Computed values

Task: estimate the r²SCAN0 result for cubic LuGaF₆ (Fm3̄m).
Answer: energy of formation -3.75 eV per atom

Q: What does r2SCAN give for trigonal Cu₃Zn₂V₂O₁₀ (P3̄m1)?
A: The energy of formation is -1.69 eV per atom.

Q: What does r²SCAN+rVV10 give for C3H4Se2 (P-1)?
A: The energy of formation is 0.20 eV per atom.

In experiments on Ag2FeSnS4 (I-42m), the formation enthalpy is -345.3 kJ/mol, or -0.4473 eV/atom (powder, 298 K, solid-state EMF at 450-514 K).
Q: What does r2SCAN give for Ag2FeSnS4 (I-42m)?
A: The energy of formation is -0.38 eV per atom.